DFT-r2SCAN run on Mg2Ga [P-62m] finished: ΔEf = -0.2 eV/atom; vs lab value: Mg2Ga (P-62c): formation enthalpy = -35.1 kJ/mol, or -0.12126 eV/atom (referred to solid Mg and solid Ga)
PET-OMAD-S (machine-learned potential) run on PtCu₂Ag [P-6m2, No. 187] finished: ΔEf = 0.0 eV/atom
DFT-HSE06 run on Mg2Cd3S3Te2 [R3m], -0.8% uniaxial strain along [11-20] finished: lowest Γ-point phonon frequency excluding acoustic modes (imaginary reported as negative) = 26.20 cm-1
DFT-HSE06 run on ordered PdNiGe₀.₅Si₀.₅ [P4mm, No. 99] finished: mean density of states in a window of roughly ±0.2 eV centred on EF = 0.124 states/eV per atom
DFT-HSE06 run on Ca2MgN2 [C2/m] finished: calculated minimum vertical band gap = 1.172 eV
DFT-PBEsol run on Nb2PtAu [Cmmm] finished: lowest Γ-point phonon frequency excluding acoustic modes (imaginary reported as negative) = 89.63 cm-1, total EPC strength λ = 0.400, electron MFP at 300 K = 8.191 nm
DFT-PBEsol run on Ag2TiS3 [Cc] finished: volume per atom = 22 Å3/atom
PET-MAD-S 1.6+D3(BJ) (machine-learned potential) run on FrLaS2 [P63/mmc] finished: K0 = 39 GPa
DD-r²SCANH run on Cs3Bi2Br9 [P-3m1], +1.5% biaxial strain in the (0001) plane finished: calculated bandgap = 4.4 eV; vs lab value: unstrained Cs3Bi2Br9 (trigonal layered perovskite derivative, P-3m1): optical gap = 2.6 eV (powder, UV-vis diffuse reflectance)
DFT-PBEsol run on InAl3N3As [P3m1] finished: mean density of states in a window of roughly ±0.2 eV centred on EF = 0.136 states/eV per atom
DFT-HSE06 run on InTl₂CsCl₆ [R3, No. 146], on the lattice of CsK2InCl6 finished: lowest Γ-point phonon frequency excluding acoustic modes (imaginary reported as negative) = 28.44 cm-1
DFT-HSE06 run on HfTiSb [I4/mmm, No. 139], on the lattice of TiTaSb finished: calculated bandgap = 0.0 eV
M06-HF run on trilithium arsenide (Li₃As) [Pm-3n, No. 223], on the lattice of Li3P finished: calculated bandgap = 5.7 eV
DFT-PBEsol run on AgKBr₂ [P4/nmm, No. 129] finished: C11 = 0.85 GPa, C12 = 42.33 GPa, C13 = 11.50 GPa, C33 = 32.06 GPa, C44 = -1.50 GPa
DFT-HSE06 run on InNi₅ [Cmmm, No. 65] (remark: doubtful: it relaxed to a cell whose proportions differ from the given one's by over 8%) finished: calculated bandgap = 0.0 eV
mBEEF run on Ga₂BaGe₂ [I4/mmm, No. 139] finished: volume per atom = 23 Å3/atom
OFR2 run on GeZr₃C₃Sn [Amm2, No. 38], on the lattice of GeTa3C3Sn finished: calculated bandgap = 0.0 eV
HISS run on Mo₅W₂Ta [I4/mmm, No. 139] finished: calculated bandgap = 0.0 eV
PET-OMat-S (machine-learned potential) run on TaTiVC₃ [C2, No. 5] finished: volume per atom = 10 Å3/atom
HISS+SOC run on PbHgS2 [C2/m] finished: calculated bandgap = 0.6 eV
DFT-r2SCAN run on Ru₂YSrGe₂ [P4mm, No. 99] finished: density = 6.652 g/cm^3, ⟨dNN⟩ = 2.684 Å, length of lattice vector a = 4.316 Å, unit-cell parameter c = 7.021 Å, average nearest-neighbor distance at the 9-coordinate Y site = 3.022 Å
PET-OMAD-S (machine-learned potential) run on Ga₂BaTe₄ [P4/nbm, No. 125] finished: volume per atom = 34 Å3/atom
DFT-r2SCAN run on MgBa₂S₂Br₂ [I4/mmm, No. 139], +2% biaxial strain in the (100) plane finished: volume per atom = 30 Å3/atom
r²SCAN+D3(BJ) run on indium selenide iodide (InSeI) [C2/m, No. 12] finished: average electron effective mass = 0.20 m_e